| compound | space group | functional | remark | result | observed |
|---|---|---|---|---|---|
| monoclinic Ga2S3 | - | DFT (r2SCAN) | without LO-TO splitting | ω_max(Γ) 405 cm-1 | highest zone-centre phonon 407 cm⁻¹ (powder, Raman scattering) |
| Ba8Ge2AsP | I4/mmm | DFT (PBEsol) | - | V/N 38.9 Å3/atom | - |
| KCsS | P63/mmc | DFT (r2SCAN) | - | CBM effective mass 0.33 m_0 | - |
| MgCd2Zn2Se5 | I-4m2 | vdW-DF3-opt2 | - | harmonic average of the effective mass of holes over crystal directions 0.233 m_0 | - |